DFT results

PBEsol gives CoPt7 (I4/mmm) an E_form of -0.03 eV per atom.

r2SCAN gives Na2AlGaTe4 (I-42m, #121) a minimum optical phonon frequency ω_min at the Γ point (imaginary modes negative) of 54.17 1/cm.

WC predicts that SrMgSi (P4_2/mmc, #131) has a DOS within ~0.2 eV of E_F of 0.244 states/eV per atom.

LDA gives IrPd3 (I4/mmm, #139) a DOS within ~0.2 eV of E_F of 1.698 states/eV per atom and a mean Fermi velocity ⟨v_F⟩ of 2.623 10⁵ m/s.

PET-OMAD-S (machine-learned potential) gives Mo6AlSn (Pm-3, #200) a bulk modulus of 226 GPa.

SCAN+rVV10 predicts that Ca2PdO4 (Cmmm, #65) has an effective mass of electrons of 1.26 m_0.

PBEsol gives Sr2Mg2SiGe (P4mm, #99) (remark: without LO-TO splitting) a highest Γ-point phonon frequency of 289 1/cm.

AM05 predicts that TiAu2 (I4/mmm) (+1.2% biaxial strain in the (100) plane) has a calculated energy gap of 0.00 eV.

SCAN+rVV10 gives ordered Ta0.5Nb1.5Sn (Amm2, #38) a DOS within ~0.2 eV of E_F of 0.409 states/eV per atom.

LDA predicts that Cu2CdSnS2Se2 (Fmm2, #42) has a volume of 21.8 Å³ per atom.

SCAN predicts that TaNb2MoP4 (P3m1, #156) has a DOS within ~0.2 eV of E_F of 0.326 states/eV per atom.

PBEsol gives La4Te3SeS3 (C2) (on the lattice of Y4Te3SeS3) a minimum optical phonon frequency ω_min at the Γ point (imaginary modes negative) of -56.34 1/cm, an average ε_∞ of 9.591 and a directionally averaged long-wavelength refractive index of 3.097.

PBEsol predicts that Nb6MoPt (Pm-3, #200) has a bulk modulus of 214 GPa.

N12-SX gives Cd3Zn3S4Se2 (P3m1, #156) a calculated minimum direct energy gap of 2.321 eV.

PBEsol predicts that RhCu3 (Cmmm, #65) has a bulk modulus of 196 GPa.

HSE06 gives Li4NBr (R-3m, #166) a calculated energy gap of 2.79 eV.

CHGNet 0.3.0 (machine-learned potential) predicts that Cs2LiMoF6 (Fm-3m) has a volume of 17.4 Å³ per atom.

PBEsol predicts that Sr2ScO3Cl (P4/nmm, #129) (+1.5% uniaxial strain along [110]) (remark: without LO-TO splitting) has a highest Γ-point phonon frequency of 653 1/cm.

HSE06 predicts that In2SnO5 (Cmcm, #63) (remark: doubtful: it includes the strain energy of another functional's geometry) has an E_form of -1.61 eV per atom.

PBEsol gives Ba4Cd4SiGe3 (I4mm, #107) a volume of 27.7 Å³ per atom.

HSE06 predicts that Co5Al3 (Im-3m) has a C44 of 131.8 GPa, a maximum site-projected spin moment of 2.290 Bohr magnetons, a polycrystalline Poisson's ratio ν (Hill average) of 0.104, a longitudinal sound velocity v_l (polycrystalline) of 5.322 km s⁻¹, a polycrystalline transverse sound velocity of 3.537 km s⁻¹ and a Debye temperature from elastic wave velocities of 503.9 K.

r2SCAN predicts that Y3O (P6_322, #182) has a volumetric mass density of 5.018 g/cc, an average nearest-neighbour interatomic distance of 2.452 Å, a unit-cell parameter a of 6.194 Å, a lattice constant c of 5.631 Å and an average nearest-neighbor distance at the 2-coordinate Y site of 2.452 Å.

PET-OMAD-S (machine-learned potential) predicts that LaPtAl3 (I4mm, #107) (remark: without LO-TO splitting) has a highest Γ-point phonon frequency of 340 1/cm.

HSE06 predicts that Mg3Zn3S2Se4 (Cm) (+2% uniaxial strain along [010]) has a minimum optical phonon frequency ω_min at the Γ point (imaginary modes negative) of 55.59 1/cm.

MACE-MPA-0 (machine-learned potential) gives La2Mn4Al3GaC2 (I4mm) an E_form of -0.35 eV per atom.

Measurements on CrGa (R-3m) find a volume of 13.78 Å³/atom (diffraction). HSE12s gives CrGa (Cmcm) (remark: doubtful: it relaxed to a cell whose proportions differ from the given one's by over 8%) a volume of 17.0 Å³ per atom.

PBEsol gives GaAl2PAs2 (P3m1, #156) (remark: without LO-TO splitting) a highest Γ-point phonon frequency of 420 1/cm.

r2SCAN gives ScCdNi4 (F-43m, #216) a minimum optical phonon frequency ω_min at the Γ point (imaginary modes negative) of 135.2 1/cm.

r2SCAN gives cesium hexaiodotellurate(IV) (Cs2TeI6) (Fm-3m, #225) a volume of 46.8 Å³ per atom.

SevenNet-l3i5 (machine-learned potential) predicts that Ca6MgCd3In2 (I4mm, #107) has an E_form of -0.36 eV per atom.

PET-OMat-S (machine-learned potential) predicts that Co2Si (Fm-3m) (-2% biaxial strain in the (001) plane) has a minimum optical phonon frequency ω_min at the Γ point (imaginary modes negative) of 228.6 1/cm.

PET-MAD-S 1.6 (machine-learned potential) gives TiMo5CuAg (Pmm2, #25) (remark: without LO-TO splitting) a highest Γ-point phonon frequency of 304 1/cm.